Simulation summary

Crystal; Symmetry; Case; Theory; Remark; Result; experiment
monoclinic SrZnB₂O₅; C2, No. 5; neutral Znᵢ center, 27-atom cell; HSE06; -; "theoretical max. energy gap near EF 4.028 eV; theoretical E_gap (HOMO-LUMO) 4.028 eV"; -
wurtz-stannite MgCu₂SiS₄; -; Sb_S center (site 2 of 3), 1 in 16; HISS; -; "theoretical max. energy gap near EF 1.582 eV; theoretical E_gap (HOMO-LUMO) 1.074 eV; M_tot per cell 1 μ_B; maximum local spin moment 0.238 μ_B"; undoped MgCu2SiS4 (Pmn21): band gap 3.2 eV (powder, UV/Vis/NIR diffuse reflectance)
Sc3InAl2N6; C2/m; -; HSE06; -; "theoretical max. energy gap near EF 2.444 eV; theoretical E_gap (HOMO-LUMO) 2.444 eV"; -
hexagonal ordered W₀.₇₅Mo₀.₂₅S₁.₅Te₀.₅; P-6m2, No. 187; neutral V_Te center, 36-atom cell; r²SCANh; doubtful; "theoretical max. energy gap near EF 0.253 eV; theoretical E_gap (HOMO-LUMO) 0.253 eV"; -
monoclinic TiRuO₃; P2₁/m, No. 11; Sn_Ti center, 1 in 8; HSE12; -; "theoretical max. energy gap near EF 2.537 eV; theoretical E_gap (HOMO-LUMO) 2.537 eV"; -
tetragonal MgInAlTe₄; I-4, No. 82; -; TASK; -; "theoretical max. energy gap near EF 2.221 eV; theoretical E_gap (HOMO-LUMO) 2.221 eV"; -
HgMnF6; R-3; neutral F interstitial, 32-atom cell; HSE06; doubtful; "theoretical max. energy gap near EF 3.360 eV; theoretical E_gap (HOMO-LUMO) 3.360 eV; M_tot per cell 11 μ_B; maximum local spin moment 2.886 μ_B"; -
triclinic Cd₃Zn₄Te₇; P1, No. 1; -; BLYP; -; "theoretical max. energy gap near EF 0.826 eV; theoretical E_gap (HOMO-LUMO) 0.826 eV"; -
Ge2N2O; Cm; Ir substituting for Ge, 1 in 12; HSE06; -; "theoretical max. energy gap near EF 2.018 eV; theoretical E_gap (HOMO-LUMO) 2.018 eV; M_tot per cell 1 μ_B; maximum local spin moment 0.440 μ_B"; -
orthorhombic In₂GaAl₄P₇; Imm2, No. 44; Pb_In center, 1 in 4; HSE06; doubtful: the run may have ended in a false, metastable or unconverged electronic or spin state; "theoretical max. energy gap near EF 1.043 eV; theoretical E_gap (HOMO-LUMO) 0.000 eV; M_tot per cell 0.000 μ_B; maximum local spin moment 0.000 μ_B"; -
BeHg6Te7; R3; -; HSE06; -; "theoretical max. energy gap near EF 0.495 eV; theoretical E_gap (HOMO-LUMO) 0.495 eV"; -
trigonal GaAlBP₃; P3m1, No. 156; As_P center (next to 1 B), 1 in 27; HSE06; -; "theoretical max. energy gap near EF 1.671 eV; theoretical E_gap (HOMO-LUMO) 1.671 eV"; -
Mg2Cd4SeTe5; Pmm2; -; DD-r²SCANH; -; "theoretical max. energy gap near EF 2.320 eV; theoretical E_gap (HOMO-LUMO) 2.320 eV"; -
orthorhombic ZrTe₅ (zirconium pentatelluride); Cmcm, No. 63; Pd_Zr center, 1 in 6; HISS; doubtful; "theoretical max. energy gap near EF 0.252 eV; theoretical E_gap (HOMO-LUMO) 0.252 eV"; ZrTe5 (Cmcm): band gap 0.01 eV (single crystal, approximate, chemical vapour transport grown, resistivity peak at 145 K)
CsTiTe2; C2/c; neutral Cs interstitial, 32-atom cell; HSE06; doubtful; "theoretical max. energy gap near EF 1.056 eV; theoretical E_gap (HOMO-LUMO) 1.056 eV"; -
orthorhombic Na₂Ga₂GeSe₆; Fdd2, No. 43; Al_Ge center, 1 in 4; r²SCAN+rVV10; doubtful: the moment doesn't fit the electron count, so bands are partly filled on this k-mesh; "theoretical max. energy gap near EF 2.244 eV; theoretical E_gap (HOMO-LUMO) 0.000 eV"; -
ilmenite-type LiNbO3; R-3; Ge substituting for Li, 1 in 8; PBEsol; doubtful: the moment doesn't fit the electron count, so bands are partly filled on this k-mesh; "theoretical max. energy gap near EF 2.028 eV; theoretical E_gap (HOMO-LUMO) 0.000 eV"; undoped LiNbO3 (trigonal, R3c): band gap 4.0 eV
monoclinic HgZn₂Te₃; C2, No. 5; -; HSE06; -; "theoretical max. energy gap near EF 1.160 eV; theoretical E_gap (HOMO-LUMO) 1.160 eV"; -
HgGa2S2Se2; C2; -; r²SCAN+D3(BJ); -; "theoretical max. energy gap near EF 1.634 eV; theoretical E_gap (HOMO-LUMO) 1.634 eV"; -
α-Gd₂NCl₃; -; neutral V_Cl center (8-fold site), 24-atom cell; r2SCAN; doubtful; theoretical max. energy gap near EF 1.844 eV; -
monoclinic MgZnGe₃O₈; Cm, No. 8; Sb_Ge center (site 1 of 2), 16.7% Sb; LDA; -; "theoretical max. energy gap near EF 2.011 eV; theoretical E_gap (HOMO-LUMO) 0.000 eV"; -
triclinic ordered Cd₀.₅Hg₀.₅C₂N₂S₂; P1, No. 1; neutral Cᵢ center, 28-atom cell; AM05; -; "theoretical max. energy gap near EF 0.989 eV; theoretical E_gap (HOMO-LUMO) 0.710 eV"; undoped Cd0.5Hg0.5C2N2S2 (I-4): band gap 3.27 eV
BaTiO3; Amm2; -; GW (G0W0@r²SCAN); -; "theoretical max. energy gap near EF 3.803 eV; theoretical E_gap (HOMO-LUMO) 3.803 eV"; BaTiO3 (perovskite, P4mm): band gap 3.3 eV (approximate)
cubic FrPbF₃; Pm-3m, No. 221; -; DSH; -; "theoretical max. energy gap near EF 5.516 eV; theoretical E_gap (HOMO-LUMO) 5.516 eV"; -